Task: estimate the PBEsol result for SrMg2Bi2 (space group P-3m1) (remark: without LO-TO splitting).
Answer: maximum zone-center phonon frequency (no LO-TO splitting) 226 cm⁻¹

Task: estimate the r2SCAN+SOC result for In2TaAlB8 (space group P6/mmm).
Answer: average volume per atom 11.3 Å^3/atom

Task: estimate the r2SCAN result for NaAgBr2 (space group R-3m).
Answer: min. optical phonon freq. at Γ (imag. as negative) 63.44 cm⁻¹, average high-frequency dielectric constant 3.625, long-wavelength refractive index n∞ averaged over polarisation directions 1.904 and double refraction (ne − no) -0.058

Q: What does HSE06 give for Ta2HfSi6 (space group C222)?
A: The calculated Eg is 0.00 eV.

Task: estimate the r2SCAN result for ScPdGa (space group P-6m2) (remark: without LO-TO splitting).
Answer: maximum zone-center phonon frequency (no LO-TO splitting) 230 cm⁻¹

Q: What does HSE06 give for Sc3TiZn4 (space group P4/mmm)?
A: The mean density of states in a window of roughly ±0.2 eV centred on EF is 0.600 states/eV per atom.

Q: What does PBEsol give for Hf2ZrAl3 (space group Cmmm) (remark: without LO-TO splitting)?
A: The maximum zone-center phonon frequency (no LO-TO splitting) is 302 cm⁻¹.

Task: estimate the rev-vdW-DF2 result for MgAl2Se4 (space group R-3m).
Answer: relative energy vs. the P-42m polymorph 7.22 meV atom⁻¹

Task: estimate the LDA result for MoTe2 (space group P-6m2) (ε_biax = +1% in the (0001) plane).
Answer: average volume per atom 27.2 Å^3/atom
In the lab, unstrained MoTe2 (P63/mmc) shows a volume of 24.96 Å³/atom (diffraction).

Task: estimate the DD-r2SCANH result for Cs4Cu4Te3Se (space group Cm) (-1.5% uniaxial strain along [100]).
Answer: calculated Eg 3.35 eV

Q: What does HSE06 give for YHfAs (space group P4/nmm)?
A: The calculated Eg is 0.00 eV.

Task: estimate the LDA result for Sn2GePb5 (space group Cmm2).
Answer: compression modulus 40 GPa

Q: What does r2SCAN give for ordered MgSbS2Br0.5Cl0.5 (space group Cm)?
A: The hole effective mass (harmonic mean over directions) is 2.172 m_0, the maximum zone-centre phonon frequency ω_max of the modelled cell is 341.8 cm⁻¹ and the energy relative to the composition-weighted average of MgSbS2Br and MgSbS2Cl in their C2/m forms is -1.144 meV atom⁻¹.

Q: What does PBEsol give for Sr2Ca2Zn2Bi3As (space group Cm)?
A: The average volume per atom is 28.7 Å^3/atom.

Task: estimate the PET-OMat-S (machine-learned potential) result for V4MnOs5 (space group Amm2).
Answer: Hill-averaged shear modulus GH 110.9 GPa, E_VRH 287.0 GPa, maximum zone-centre phonon frequency ω_max of the modelled cell 293.9 cm⁻¹, energy relative to the composition-weighted average of V2Mn3 and V2Os3 in their I4/mmm forms -34.60 meV atom⁻¹, ν (Hill average) 0.294 and polycrystalline longitudinal elastic wave velocity vl 5.126 km s⁻¹

Task: estimate the r2SCAN+rVV10 result for Ge3S2Se2Te2 (space group P3m1).
Answer: density 5.501 g/cm^3, average nearest-neighbor distance 2.576 Å, a-axis lattice constant 3.548 Å, lattice parameter c 19.24 Å and average first-shell bond length around the Ge site 2.570 Å

Task: estimate the LDA result for SnZrCl6 (space group R-3).
Answer: Hill-averaged shear modulus GH 12.38 GPa, E_VRH 32.18 GPa, C11 43.56 GPa, C12 16.07 GPa and C13 20.23 GPa

Task: estimate the PBEsol result for ordered CdBeS0.5Se1.5 (space group P3m1) (remark: without LO-TO splitting).
Answer: maximum zone-center phonon frequency (no LO-TO splitting) 591 cm⁻¹

Q: What does PBEsol give for GaAl2N3 (space group Immm) (-2.4% uniaxial strain parallel to [010]) (remark: without LO-TO splitting)?
A: The maximum zone-center phonon frequency (no LO-TO splitting) is 684 cm⁻¹.

Q: What does Stillinger-Weber (force field) give for ordered Cd0.5Hg0.5S (space group I-42d) (ε_biax = +0.5% in the (100) plane)?
A: The min. optical phonon freq. at Γ (imag. as negative) is 88.62 cm⁻¹.

Q: What does PET-OMAD-S (machine-learned potential) give for LiMgLaPd2 (space group I-4m2) (+1.6% strain along [100], no Poisson relaxation) (remark: without LO-TO splitting)?
A: The maximum zone-center phonon frequency (no LO-TO splitting) is 383 cm⁻¹.

Q: What does PET-MAD-S 1.6 (machine-learned potential) give for Ca2Ag5AuGa4 (space group Immm)?
A: The aggregate shear-wave velocity VS is 2.140 km s⁻¹ and the θD from elastic constants is 264.8 K.

Task: estimate the PBEsol+DMFT result for MnAg2 (space group P4/nmm) (remark: not the ground state).
Answer: long-time d-shell moment in the paramagnet (maximum over sites) 3.523 Bohr magnetons and largest unscreened (instantaneous) d-shell local moment 3.679 Bohr magnetons

Task: estimate the B3LYP result for Cu3VS3Se (space group R3m) (+0.75% uniaxial strain parallel to [11-20]).
Answer: calculated Eg 2.24 eV